Simulation summary

| Formula | Symmetry | System | Method | Remark | Result | expt. |
|---|---|---|---|---|---|---|
| germanium(IV) selenide | I-42d, No. 122 | -3% biaxial strain in the (110) plane | HSE06 hybrid DFT | - | theoretical E_gap 2.54 eV | unstrained GeSe2 (P21/c): band gap 2.74 eV (at an unstated temperature) |
| Ti3PtZn2 | P-3m1, No. 164 | - | r2SCAN meta-GGA | - | average DOS within approximately ±0.2 eV of the Fermi level 1.057 states/eV per atom; Drude plasma energy ħω_p averaged over directions 3.093 eV; unscreened plasma energy in the basal plane 3.019 eV; intraband plasma energy for polarisation parallel to the c axis 3.235 eV; product of resistivity and electron mean free path, averaged over directions 12.29 10⁻¹⁶ Ω m²; in-plane ρλ product 13.00 10⁻¹⁶ Ω m² | - |
| K2Na2MgZn3P4 | Fmm2, No. 42 | - | DFT (PBEsol) | doubtful | total (electronic + ionic) dielectric constant 15.8 | - |
| WAg2Ni | P4/mmm, No. 123 | - | PET-OMat-S (machine-learned potential) | - | formation enthalpy 0.78 eV per atom | - |